Calculated properties

1. KSrCO₃F in P6̄m2: HSE06@PBE theoretical Eg^dir 5.851 eV [experimental value: optical gap = 6.36 eV (single crystal, UV transmission cut-off wavelength)]
2. TaCuAl2 in I4/mmm, +1.12% shear strain between [100] and [001]: PBE average distance from each atom to its closest neighbor 2.696 Å, minimum first-shell coordination distance d_min of Cu 2.697 Å, longest Cu–neighbour distance in the first coordination sphere 2.891 Å
3. ZrTiS₂Se₂, free-standing 2D crystal: LDA vacuum work function 5.68 eV
4. PbSi5Ge6 in C2: PBEsol cell volume per atom 22.6 Å3/atom
5. Si₃GeO₈ in C2, on the lattice of SnSi3O8: HSE06@PBE theoretical band gap 6.70 eV
6. iron niobium telluride FeNbTe₄ in P2/m: rev-vdW-DF2 DOS within ~0.2 eV of EF 0.544 states/eV per atom, spin polarization P close to the Fermi level -29.43 %, maximum local spin moment 0.807 μB
7. Nb-W-Mo compound Nb₂WMo in P2/m: PBE DOS within ~0.2 eV of EF 0.576 states/eV per atom, average Fermi velocity 6.811 10⁵ m/s
8. Ni-Cu-Sn compound Ni₂CuSn in Amm2, at 6 GPa: r²SCAN DOS within ~0.2 eV of EF 0.555 states/eV per atom
9. VCrB₇C in Pm, +2.25% biaxial strain in the (001) plane: PBEsol a-axis length 4.830 Å, b 2.884 Å, unit-cell parameter c 5.434 Å, theoretical density 4.182 g/cm³, average distance from each atom to its closest neighbor 1.792 Å, minimum first-shell coordination distance d_min of C 1.684 Å
10. aluminum gallium arsenide AlGaAs₂ in P4/mmm: r²SCAN cell volume per atom 18.6 Å3/atom
11. GeSb₂S₄ in I4̄m2: rVV10 (remark: without LO-TO splitting) maximum zone-center phonon frequency (no LO-TO splitting) 212 cm-1
12. cobalt bromide CoBr₂ in P3̄m1, no spin: LDA+U cell volume per atom 20.0 Å3/atom